Simulation summary

crystal; space group; case; functional; remark; result; observed
KAg2NbSe4; Ama2; -; r2SCAN+rVV10; -; volume 29.0 Å³ per atom; -
Sc₅MnRh₆; Immm; -; r2SCAN, from the Fermi surface; -; mean plasma frequency 3.96 eV; -
Rb₂InGe₄As₇; Amm2; -; DFT-r2SCAN; -; volume 28.5 Å³ per atom; -
LuTaRu₂; Fm-3m; -; DFT-r2SCAN; -; bulk modulus 204 GPa; -
Mn₂V₃O₈; P6₃mc; -; DFT-r2SCAN; -; "largest atomic moment 3.87 μB; magnetisation 0.00 T; lead of parallel spins over the best other order -23 meV per magnetic atom"; -
Ta₃V₇Si₆; P-62m; -; DFT-r2SCAN; -; "density 7.97 g/cm³; energy above competing phases 21 meV/atom; cohesive energy 5.91 eV/atom; states at Fermi level 0.54 per eV per atom"; -
HoMnO₄(100) surface; I4₁/amd; -; band alignment (HSE06, as a correction to r2SCAN+rVV10); 4f levels left out; "limiting barrier from silicon by HSE06 -0.47 eV; barrier for holes from silicon by HSE06 at the most stable face 2.44 eV; barrier for electrons from silicon by HSE06 at the most stable face -0.47 eV"; -
Pr₅CoSb₂; Pnma; -; r2SCAN+rVV10; -; bulk modulus 57 GPa; -
Be8PbSi8Sb15; C2; -; DFT-PBEsol; -; bulk modulus 61 GPa; -
Y₂Au₃Cd₃; R3m; -; DFT-r2SCAN; -; volume 21.2 Å³ per atom; -
B1 ZnO; -; Al interstitial; the study of a defect (r2SCAN, against HSE06's band edges); -; "defect's formation energy in mid-gap, under the growth that favours it 2.08 eV; interstitial's formation energy in mid-gap, from its element -1.93 eV"; -
Sr2Pd2Sb; C2/c; (11-2) surface; DFT-r2SCAN; -; work function 3.10 eV; -
Co₂MnAl; P4/mmm; -; DFT-r2SCAN; -; formation energy -0.32 eV per atom; Co2MnAl (alloy, Pm-3m): formation enthalpy -110.4 kJ/mol, or -0.2861 eV/atom (298 K, high-temperature direct synthesis calorimetry)
FeNiSi; Pnma; no spin; DFT-r2SCAN; -; formation energy -0.19 eV per atom; -
Na2Ba2Mg15; R-3m; (01-12) surface; r2SCAN+rVV10; -; work function 3.21 eV; -
PbSnTe₂; P4/mmm; Cd interstitial; a hydrogen-like model (on r2SCAN+rVV10's band mass); a hydrogen-like estimate; defect's deepest level, from the nearer band edge 0.00 eV; -
rhombohedral perovskite BiAlO₃; -; -; DD-RSH-CAM with spin-orbit coupling; -; calculated excess of the least direct gap over the band gap by DD-RSH-CAM 0.00 eV; -
BeSnAsP; Cc; In on Sn's site; a hydrogen-like model (on r2SCAN's band mass); a hydrogen-like estimate; "defect's acceptor level, above the valence-band top 0.03 eV; defect's deepest level, from the nearer band edge 0.03 eV"; -
Th₅NiBi₃(0001) surface; P6₃/mcm; spin-unpolarized; DFT-r2SCAN; -; surface energy 1.07 J/m²; -
Ag₁₆Cu₈TcP₇Se₃₂; P1; -; DFT-r2SCAN; -; formation energy -0.17 eV per atom; -
Sc₁₇NbMo₃O₃₆; P1; -; DFT-r2SCAN; -; "shear modulus 69 GPa; Young's modulus 184 GPa"; -
FeV₂Se₄; C2/m; -; DFT-r2SCAN; -; "largest atomic moment 3.49 μB; magnetisation 0.00 T; size of the spin polarisation at Fermi level 0.00 %; lead of parallel spins over the best other order -13 meV per magnetic atom"; -
TiW₂Re(110) surface; F-43m; -; RPBE; -; adsorption energy of H by RPBE -0.828 eV; -
Hf2ZrN; C2/c; (11-1) surface; DFT-r2SCAN; -; work function 3.80 eV; -